Simulation summary

crystal  symmetry  method  largest share of its atoms other than O and H that dissolve or leave as gas at pH 1 from −0.7 to 0.7 V [%]  volume of the solids with oxygen that it turns into where it is least stable at pH 1 from −0.7 to 0.7 V, over its own  largest driving force to decompose in water at pH 1 from −0.7 to 0.7 V [eV per atom]
orthorhombic Sb<sub>2</sub>Se<sub>3</sub>  -  a Pourbaix diagram (r²SCAN+D4, with tabulated energies of ions and oxides)  100  0.0  0.99
NdBi<sub>2</sub>AuO<sub>4</sub>  P4/mmm, no. 123  a Pourbaix diagram (r²SCAN, with tabulated energies of ions and oxides)  75  0.0  0.93